Calculated properties

Calculations on a neutral vacancy on the Cl sublattice in Al₂Te₂ClI (space group #8) (simulation box of 36 atoms) with MN15 yield a computed widest gap near the Fermi level of 2.823 eV, a computed gap between filled and empty levels of 2.823 eV, a net spin moment of the cell of 1 μB and a largest spin moment on one atom of 0.235 μB.
With rVV10, we obtain for W₃S₄Te₂ (space group #8) (remark: without LO-TO splitting) a top optical phonon of 386 cm⁻¹.
With DFT (PBEsol), we obtain for a substitutional S impurity at the O site (next to 2 Zr) in gadolinium zirconate (space group #227) (sublattice concentration 1/28) a net spin moment of the cell of 56 μB and a largest spin moment on one atom of 6.865 μB.
With hybrid DFT (HSE06), we obtain for a substitutional Te impurity at the vanadium site in alpha-zinc orthovanadate (sublattice concentration 1/4) a computed widest gap near the Fermi level of 1.614 eV, a computed gap between filled and empty levels of 1.614 eV, a net spin moment of the cell of 1 μB and a largest spin moment on one atom of 0.336 μB. Measurements on undoped Zn3V2O8 (Cmce) find a band gap of 2.96 eV (powder, UV-vis absorption edge with integrating sphere).
Calculations on a neutral vacancy on the I sublattice (2-fold site) in AlBrI₂ (space group #8) (simulation box of 36 atoms) with HSE06+D3(BJ) yield a computed widest gap near the Fermi level of 1.776 eV, a net spin moment of the cell of 1 μB and a largest spin moment on one atom of 0.102 μB.
With hybrid DFT (HSE06), we obtain for a substitutional Pd impurity at the Ir site (4-fold site) in Mg₂MnIr₅B₂ (space group #127) (sublattice concentration 1/20) (remark: not the ground state) a substitution energy of 0.29 eV.
Calculations on yttrium tantalate(1 1 0) (space group #109) (t_film = 12.2 Å) with hybrid DFT (HSE06) yield a computed smallest direct gap of 5.110 eV. In the lab, bulk YTaO4 (C2/c) shows a band gap of 5.0 eV (transmittance).
Calculations on a neutral Pd-on-Ti antisite in TiPd5Si (space group P4/mmm) (28-atom cell) with hybrid DFT (HSE06) yield a density of states within about 0.4 eV of the Fermi level of 0.244 states/eV per atom.
With HSE12s, we obtain for SnGe(101̄0) (space group #186) (15.0 Å slab, dangling bonds saturated with H) a computed smallest direct gap of 0.827 eV.
Calculations on a substitutional Fe impurity at the In site (site 2 of 4) in In₄NAs₃ (space group #4) (sublattice concentration 1/16) with DFT (PBEsol) (remark: doubtful: the moment doesn't fit the electron count, so bands are partly filled on this k-mesh) yield a net spin moment of the cell of 2.884 μB and a largest spin moment on one atom of 2.536 μB.
Calculations on SnGe5 (space group P21/m) with hybrid DFT (HSE06) (remark: doubtful: it includes the strain energy of another functional's geometry) yield an energy of formation of 0.04 eV per atom.
Calculations on a substitutional Ge impurity at the P site in CrVO4-type aluminum orthophosphate (sublattice concentration 1/8) with DFT (r2SCAN) yield a lattice constant a of 5.135 Å, a lattice constant b of 7.630 Å, a lattice constant c of 5.974 Å, a mean distance from the doped site to its 4 nearest neighbours of 1.730 Å and a change in volume per atom of 0.961 %.
With DFT (PBEsol), we obtain for the (11-20) surface of Ba4PdCuZn2 (space group P-6m2) (8.9 Å film) (remark: doubtful) a density of states within about 0.2 eV of the Fermi level of 0.877 states/eV per atom.
Calculations on a substitutional S impurity at the Br site (site 1 of 2) in Na₂AgSbBr₆ (space group #146) (sublattice concentration 1/24) with DFT (PBEsol) (remark: doubtful) yield a substitution energy of 1.62 eV.
With N12, we obtain for a neutral vacancy on the Pd sublattice in Ba₂Pd₆AlB (space group #12) (vs. pure elements, 30 atoms/cell) (remark: doubtful: it includes the strain energy of another functional's geometry) a defect formation energy of 1.68 eV.
Calculations on a (111) film of Ir3Rh (about 9 Å thick, with Co for the outermost Rh) with hybrid DFT (HSE06) (remark: doubtful) yield a net moment of 0.34 μB per atom.
With PBEsol+DMFT, we obtain for a thin (101̄0)-oriented layer of Fe₂Ge (thickness ≈ 11 Å, Pt substituted for the outermost Fe) a largest lasting moment of a d shell in the paramagnet of 2.297 μB, a largest instantaneous moment of a d shell of 2.586 μB and a mass enhancement of the quasiparticles of 3.741.
With DFT (PBEsol), we obtain for a thin (001)-oriented layer of HfZrCuSi₄ (ca. 7 Å thick, in the ordered crystal's own setting, outermost Cu sites occupied by Zn) a mean distance to the nearest neighbour of 2.489 Å, a height between the outermost atoms of 6.079 Å and a distance from a replaced site to the nearest atom of the rest of the film of 2.365 Å.
Calculations on a neutral vacancy on the I sublattice in Cs₂TeI₄ (space group #139) (simulation box of 28 atoms) with DFT (r2SCAN) yield a mean outward shift of the defect site's first shell of neighbours of -0.208 Å and a largest shift of a host atom of 0.208 Å.
With vdW-DF3-opt1, we obtain for Sc₃Ni₈In (space group #156) a density of states within about 0.4 eV of the Fermi level of 0.831 states/eV per atom.
With DFT (r2SCAN), we obtain for a (101) film of YNi2Cu4 (about 8 Å thick (on the ordered crystal's own axes), with Au for the outermost Cu) a work function of 4.87 eV.
With r2SCAN+D3(BJ), we obtain for a neutral interstitial H atom in iodine (space group #13) (simulation box of 32 atoms) a computed widest gap near the Fermi level of 0.310 eV and a computed gap between filled and empty levels of 0.310 eV. Experimentally, undoped I (Cmce) has a band gap of 1.3 eV.
Calculations on GaAl₂N₃ (space group #9) with LAK yield a computed band gap of 4.31 eV. Experiment gives GaAl2N3 (alloy, P63mc) a band gap of 4.87 eV (film, optical transmittance and reflectance).
With HSEsol+SOC, we obtain for Ti₂NbRh₃(1 1 0) (space group #123) (t_film = 4.1 Å) a work function of 4.25 eV.